Simulation summary

Q: What does PBEsol give for HfGeSi4N8 (Pm)?
A: The V/N is 12 Å³ per atom.

Task: estimate the PBE result for CuBiTe2 (R3m) (under an applied pressure of 4 GPa) (remark: doubtful).
Answer: lattice parameter a 3.946 angstrom and unit cell dimension c 23.12 angstrom

Q: What does PBE give for Cr12Fe11C6 (Fm-3m)?
A: The V/N is 10 Å³ per atom.

Task: estimate the PET-OMat-S (machine-learned potential) result for CrFeBAs (Pmn21) (remark: without LO-TO splitting).
Answer: top zone-centre optical mode 645 1/cm

Q: What does PW91 give for Mg6LaPd (Amm2) (under an applied pressure of 1.5 GPa) (remark: doubtful)?
A: The density of states at the Fermi energy is 0.669 states/eV per atom.

Q: What does PBEsol give for β-HGaO2?
A: The V/N is 8 Å³ per atom.
In the lab, HGaO2 (Pnma) shows a volume of 8.22 Å³/atom (293 K, diffraction).

Q: What does PBEsol give for Mo2WN3 (P-6m2)?
A: The mass per unit volume is 11.61 g cm⁻³, the average nearest-neighbor distance is 2.152 angstrom, the lattice parameter a is 2.845 angstrom, the unit cell dimension c is 8.526 angstrom and the average distance from the W site to its 6 nearest neighbors is 2.141 angstrom.

Task: estimate the PBEsol result for KScAg4O4 (I-4m2) (under an applied pressure of 5 GPa).
Answer: V/N 14 Å³ per atom

Task: estimate the PBEsol result for B2 KBr (under an applied pressure of 4 GPa).
Answer: mean clamped-ion dielectric constant 3.213, orientationally averaged refractive index in the long-wavelength limit 1.793 and signed birefringence (n_ε − n_ω) 0.000
When KBr (Fm-3m) at ambient pressure is measured, the refractive index is 1.56 (at 587.6 nm, 295 K). When KBr (NaCl structure, Fm-3m) at ambient pressure is measured, the electronic permittivity is 2.33 (square of refractive index).

Task: estimate the LAK result for wurtzite AlAs.
Answer: elastic constant C33 162.4 GPa and elastic constant C44 38.40 GPa

Q: What does HSE06@PBE give for Cd3ZnS4 (P-43m) (in the Cd3ZnSe4 lattice)?
A: The theoretical min. direct gap is 1.888 eV.

Task: estimate the r²SCAN result for BaAl2 (Fd-3m) (remark: without LO-TO splitting).
Answer: top zone-centre optical mode 242 1/cm